Simulation summary

In experiments on PbBiO2Cl (Cmcm), the volume is 19.49 Å³/atom (diffraction). Within rev-vdW-DF2, PbBiO2Cl (Cmcm) is found to have a volume of 19.7 Å³ per atom.
Measurements on NdFeO3 (Pnma) find a volume of 11.82 Å³/atom (293 K, diffraction). Within vdW-DF3-opt2, NdFeO3 (No. 62) is found to have a volume of 11.8 Å³ per atom.
Experimentally, NaAl11O17 (P63/mmc) has a volume of 10.53 Å³/atom (diffraction). NaAl11O17 (P63/mmc) was studied in optB86b-vdW, where its volume equals 10.7 Å³ per atom.
In the lab, NiB (Cmcm) shows a volume of 8.02 Å³/atom (diffraction). Within HSEsol, NiB (No. 63) is found to have a volume of 7.7 Å³ per atom.
Ce3Ga3Ge2O10S3 (No. 190) was studied in BEEF-vdW, where its volume equals 16.2 Å³ per atom.
Experiment gives Cu3Sn (Cmcm) a volume of 14.29 Å³/atom (293 K, diffraction). Within revPBE+D3, ε-Cu3Sn (Cmcm) is found to have a volume of 13.5 Å³ per atom.
In the lab, HfPtSn (F-43m) shows a volume of 20.94 Å³/atom (diffraction). HfPtSn (F-43m) was studied in rVV10, where its volume equals 22.2 Å³ per atom.
Experiment gives Ga2Sn2S5 (Pna21) a volume of 23.33 Å³/atom (diffraction). Ga2Sn2S5 (Pna21) was studied in LAK, where its volume equals 25.7 Å³ per atom.